Simulation summary

According to PBEsol, ordered Cd₀.₅Zn₀.₅WO₄ (space group P2) (uniaxially strained by +1% along [010]) has a hole conductivity effective mass (directional harmonic mean) of 1.056 m₀, a ΔE vs. the undeformed cell of 0.309 meV atom⁻¹ and a σ (uniaxial, tension positive) of 1.032 GPa.

According to PBE, Eu₂CrMnSb₄ (space group Imm2) (remark: doubtful) has a net magnetization of 0.06 μB per atom.

In experiments on Si3N4 (P31c), the optical gap is 5.6 eV (powder, diffuse reflectance edge). According to HSE06, α-Si₃N₄ has a calculated band gap of 6.10 eV.

At the PBEsol level, anti-CdCl2-type Cs₂O (space group R3̄m) (ε_biax = -2.25% in the (0001) plane, all other strains zero) shows an avg. NN distance r_NN of 2.795 Å, a minimum first-shell coordination distance d_min of Cs of 2.795 Å and a longest Cs bond length in the first coordination shell of 2.795 Å.